Simulation summary

| Crystal | Symmetry | System | Theory | Remark | Result | expt. |
|---|---|---|---|---|---|---|
| SnTiS4 | P-3m1, No. 164 | - | PBE+D3(BJ) | - | bulk modulus B 40 GPa | - |
| YTiO3 | P63/mmc, No. 194 | on the lattice of YScO3 | PBE | - | magnetic moment per atom 0.05 μB/atom | unstrained YTiO3 (orthorhombic GdFeO3-type perovskite, Pnma): saturation moment per atom 0.16 μB (single crystal, magnetometry) |
| HfNbTi2Si4 | Pmmm, No. 47 | - | PET-OMAD-S (machine-learned potential) | without LO-TO splitting | highest-frequency Γ mode without LO–TO splitting 384 cm⁻¹ | - |
| α-Ti | - | - | r²SCAN | - | mean atomic volume 17.3 Å³/atom | volume 17.66 Å³/atom (diffraction) |
| HfZrO4 | P-4m2 | +0.75% biaxial strain in the (001) plane | LDA | without LO-TO splitting | highest-frequency Γ mode without LO–TO splitting 668 cm⁻¹ | - |
| LiAgV2F8 | Cmcm, No. 63 | - | PBE+U | - | formation enthalpy -2.74 eV atom⁻¹ | - |
| SrCaTi2O6 | I-42m, No. 121 | +1.6% biaxial strain in the (001) plane | r²SCAN | - | calculated minimum direct band gap 2.511 eV | - |
| cubic antiperovskite Ca3NP | - | - | PBE | - | calculated energy band gap 0.82 eV | - |
| CaSnSe2 | R-3m | - | PBE | - | directionally averaged hole effective mass (harmonic mean) 0.268 m0 | - |
| Cs2AgAsBr6 | Fm-3m, No. 225 | - | optB88-vdW | - | bulk modulus B 28 GPa | - |
| NbSiC2 | P3m1 | - | MACE-MPA-0 (machine-learned potential) | - | mean atomic volume 12.3 Å³/atom | - |
| ordered W0.5Mo0.5N | P63/mmc, No. 194 | - | PBE | - | DOS near E_F (about ±0.2 eV) 0.358 states/eV per atom | - |
| GeSi2O6 | C222, No. 21 | +1.2% biaxial strain in the (100) plane | rigid-ion Morse (force field) | - | strain energy 2.576 meV/atom; ⟨σ_∥⟩ (tension positive) 2.314 GPa | - |
| TiSn2S3Se3 | - | free-standing 2D crystal, -0.5% uniaxial strain along a shortest lattice vector | HSE06 | doubtful | valence band maximum below the vacuum level 6.58 eV | - |
| CoFeN2 | P-4m2, No. 115 | +1.6% biaxial strain in the (001) plane | SCAN | - | calculated energy band gap 0.00 eV | - |
| In | Im-3m | at 1 GPa | PBEsol | - | DOS near E_F (about ±0.4 eV) 0.447 states/eV per atom; ΔH relative to Pm-3m -84.40 meV/atom | - |
| CoNi2GeAl2 | P4mm, No. 99 | -1.2% uniaxial strain along [110] | PBE | - | average strain perpendicular to the loading direction 0.416 % | - |
| EuZnAlP2 | P21/m | +2.25% uniaxial strain along [010] | SevenNet-0 (machine-learned potential) | - | strain energy 2.027 meV/atom; longitudinal stress in uniaxial tension (+) or compression (−) 1.446 GPa | - |
| GeSb2Te4 | - | free-standing 2D crystal | PBE | - | directionally averaged hole effective mass (harmonic mean) 0.223 m0 | - |
| ordered Zr0.5Ti0.5Cu | P4mm, No. 99 | - | EAM (force field) | - | lowest optical-branch frequency at the BZ center (negative for an imaginary mode) 42.49 cm⁻¹ | - |
| AuAlTe2 | P3m1 | - | r²SCAN | - | DOS near E_F (about ±0.2 eV) 0.220 states/eV per atom; average v_F 3.177 10⁵ m/s | - |
| Ru2CoNiAl4 | R-3m, No. 166 | +1.2% uniaxial strain along [0001] | PET-OMat-S (machine-learned potential) | - | mean atomic volume 12.8 Å³/atom | - |
| Y6Fe4Pd13 | Im-3m, No. 229 | - | PBE | - | a 9.503 Å | - |
| Ni2CuSn | F-43m, No. 216 | at 8 GPa | SCAN | - | mean atomic volume 12.3 Å³/atom | Ni2CuSn (Fm-3m) at ambient pressure: volume 13.05 Å³/atom (diffraction) |
| BiNiO3 | R3c, No. 161 | - | PBE | - | lowest optical-branch frequency at the BZ center (negative for an imaginary mode) 70.84 cm⁻¹ | - |
| SnPtS3Se | - | free-standing 2D crystal, +1.5% uniaxial strain along a shortest lattice vector | PBE | - | a 3.739 Å; unit-cell edge length b 6.344 Å; mean distance to the closest neighbouring atom 2.457 Å; vertical height h between the lowest and highest atoms 2.796 Å; min. Se–1NN distance 2.522 Å; distance from Se to its farthest first-shell neighbor 2.707 Å | - |
| antiperovskite Sc3SnC | - | on the lattice of Sc3AlC | r²SCAN | - | bulk modulus B 113 GPa | - |
| MnI2 | C2/m | +2.4% uniaxial strain along [010] | mBJ | - | magnetic moment per atom 0.00 μB/atom | - |
| CoTi | Pm-3m, No. 221 | on the lattice of CoFe | LAK | - | DOS near E_F (about ±0.2 eV) 0.556 states/eV per atom; largest atomic spin magnetic moment 1.346 μB | - |
| Mg2Cd3Hg3O8 | Pm, No. 6 | - | SevenNet-l3i5 (machine-learned potential) | - | bulk modulus B 89 GPa | - |
| Ti4CN3 | Pmmm | +4.5% biaxial strain in the (001) plane, other dimensions held | PBEsol | - | DOS near E_F (about ±0.2 eV) 0.416 states/eV per atom; strain energy 74.82 meV/atom; ⟨σ_∥⟩ (tension positive) 25.86 GPa | - |
| FeS | P-62c, No. 190 | - | rev-vdW-DF2 | - | mean atomic volume 12.7 Å³/atom | FeS (P63/mmc): volume 14.81 Å³/atom (diffraction) |